Simulation summary

Q: What does PBE0@PBE give for BiAlO3 (space group R3m, no. 160) ((0001)-plane biaxial strain: +1.5%)?
A: The theoretical band gap is 4.77 eV.

Q: What does DFT-r2SCAN give for TaV5CN5 (space group P3m1, no. 156)?
A: The density is 7.919 g/cm³, the mean distance to the nearest neighbour is 2.060 Å, the lattice constant a is 2.941 Å, the lattice constant c is 14.49 Å and the mean distance from the V site to its 6 nearest neighbours is 2.069 Å.

Q: What does PBE+D3(BJ) give for NaCuO (space group I4/mmm, no. 139) (remark: doubtful: it includes the strain energy of another functional's geometry)?
A: The energy of formation is -0.97 eV per atom.

Q: What does DFT-PBEsol give for Ag2Mn2AsSb (space group P4mm, no. 99)?
A: The theoretical band gap is 0.00 eV.

Task: estimate the GFN1-xTB (tight binding) result for In5GaN6 (space group P31m).
Answer: bulk modulus 80 GPa

Q: What does DFT-PBE give for TaCrN2 (space group Imm2) (remark: doubtful)?
A: The spin polarisation near the Fermi level is 67.13 % and the largest spin moment on one atom is 0.941 μB.

Q: What does DFT-PBEsol give for ordered Sn0.5Si0.5O2 (space group Cmmm, no. 65) ((010)-plane biaxial strain: -0.75%)?
A: The lattice constant a is 6.228 Å, the lattice constant b is 6.448 Å, the lattice constant c is 2.934 Å, the density is 5.941 g/cm³, the mean distance to the nearest neighbour is 1.827 Å and the shortest distance from Sn to its first shell of neighbours is 2.005 Å.

Task: estimate the r²SCAN+rVV10 result for WV3SeTe7 (space group Pm, no. 6) (+1% biaxial (001) strain at constant perpendicular cell length).
Answer: density of states within about 0.4 eV of the Fermi level 0.635 states/eV per atom, energy relative to the unstrained cell 2.330 meV/atom and mean in-plane stress, positive in tension 1.483 GPa

Task: estimate the DFT-PBEsol result for Pb2CoZnS4 (space group P4/mmm, no. 123) (P = 3 GPa).
Answer: change in volume -5.844 %

In experiments on unstrained Li2PbGeS4 (tetragonal, I-42m), the density is 4.244 g/cm³ (173 K, calculated from X-ray cell).
Task: estimate the DFT-PBEsol result for Li2PbGeS4 (space group I-4, no. 82) ((001)-plane biaxial strain: -3%).
Answer: lattice constant a 5.586 Å, lattice constant c 11.89 Å, density 3.775 g/cm³, mean distance to the nearest neighbour 2.360 Å, shortest distance from Li to its first shell of neighbours 2.435 Å and longest distance from Li to its first shell of neighbours 2.496 Å

Q: What does DFT-PBE give for PtPdGe2 (space group Pmn21) (at 2.5 GPa)?
A: The lattice constant a is 3.663 Å, the lattice constant b is 5.784 Å, the lattice constant c is 6.197 Å, the density is 11.30 g/cm³, the mean distance to the nearest neighbour is 2.505 Å and the shortest distance from Pd to its first shell of neighbours is 2.499 Å.

Q: What does r²SCAN+D3(BJ) give for VSnS2Se2 (space group P3m1, no. 156) ((0001)-plane biaxial strain: +1.6%)?
A: The volume is 22.3 Å³ per atom.

Q: What does DFT-PBE give for Al2InN3 (space group Immm, no. 71)?
A: The shear modulus (Hill average) is 131.2 GPa, the Young's modulus (Hill average) is 325.8 GPa, the Poisson's ratio (Hill average) is 0.241, the longitudinal speed of sound in a polycrystal is 8.157 km/s and the transverse speed of sound in a polycrystal is 4.762 km/s.

Q: What does DFT-PBE give for RbLaTiO4 (space group I4mm, no. 107)?
A: The theoretical band gap is 2.57 eV.

Task: estimate the optB88-vdW result for Li2W2O7 (space group P-1) (+2% biaxial strain in the (001) plane).
Answer: mean electron mass 3.65 electron masses

Task: estimate the DFT-PBE result for InGa3Al2N6 (space group P-4m2).
Answer: mean electron mass 0.19 electron masses

Task: estimate the DFT-r2SCAN result for In4As3P (space group P-43m) (+2.4% biaxial strain in the (001) plane).
Answer: volume 28.3 Å³ per atom

Measurements on unstrained Te (P3221) find a volume of 33.77 Å³/atom (diffraction).
Task: estimate the PET-MAD-S 1.6+D3(BJ) (machine-learned potential) result for trigonal Te (space group P3121, no. 152) ((11-20)-plane biaxial strain: -1.5%).
Answer: volume 34.4 Å³ per atom

Task: estimate the PET-OMAD-S+D3(BJ) (machine-learned potential) result for AgInPCl (space group P3m1) (+3% biaxial strain in the (10-10) plane).
Answer: lowest optical phonon at the zone centre (negative if imaginary) 35.98 cm⁻¹

Q: What does rev-vdW-DF2 give for CrFeCl4 (space group Cm)?
A: The density of states within about 0.2 eV of the Fermi level is 0.597 states/eV per atom, the spin polarisation near the Fermi level is -51.60 % and the largest spin moment on one atom is 3.593 μB.

Task: estimate the MACE-MPA-0 (machine-learned potential) result for ZrHf2TiS8 (space group C222, no. 21).
Answer: energy of formation -1.36 eV per atom

Task: estimate the DFT-PBE result for TaWMoSi6 (space group Cm, no. 8) ([100]–[010] shear strain: +1.5%).
Answer: density of states within about 0.2 eV of the Fermi level 0.252 states/eV per atom

Task: estimate the DFT-PBEsol result for VPtSi (space group F-43m, no. 216).
Answer: volume 16.0 Å³ per atom

Task: estimate the CHGNet 0.3.0 (machine-learned potential) result for PVO3 (space group P4mm, no. 99) (P = 5 GPa) (remark: doubtful: it relaxed to a cell whose proportions differ from the given one's by over 8%).
Answer: volume 12.5 Å³ per atom

Q: What does SevenNet-0 (machine-learned potential) give for AlGaN2 (space group P3m1) (remark: without LO-TO splitting)?
A: The top optical phonon is 660 cm⁻¹.

Q: What does DFT-PBEsol give for TaNb4C5 (space group C2/m) (on the lattice of TaNb4N5)?
A: The theoretical band gap is 0.00 eV.

Task: estimate the MACE-MPA-0 (machine-learned potential) result for a sheet of MoS2 (+0.5% uniaxial strain along a shortest lattice vector).
Answer: energy relative to the unstrained cell 0.335 meV/atom and uniaxial stress, positive in tension 0.717 N/m

Q: What does MACE-MPA-0 (machine-learned potential) give for InGaAlN3 (space group P3m1, no. 156) ((0001)-plane biaxial strain: -0.75%)?
A: The volume is 12.4 Å³ per atom.

Task: estimate the DFT-PBEsol result for ordered Sn0.25Ge1.75C (space group Cm, no. 8).
Answer: mean distance from the C site to its 4 nearest neighbours 2.006 Å

Q: What does optB88-vdW give for ordered HfS1.5Te0.5 (space group P3m1, no. 156)?
A: The density of states within about 0.2 eV of the Fermi level is 0.377 states/eV per atom.

Task: estimate the PBE0@PBE result for InAlPAs (space group R3m) (-1.5% biaxial strain in the (0001) plane).
Answer: theoretical band gap 2.10 eV

Task: estimate the DFT-PBEsol result for LaLuAl2O6 (space group Imm2, no. 44).
Answer: longest distance from La to its first shell of neighbours 2.485 Å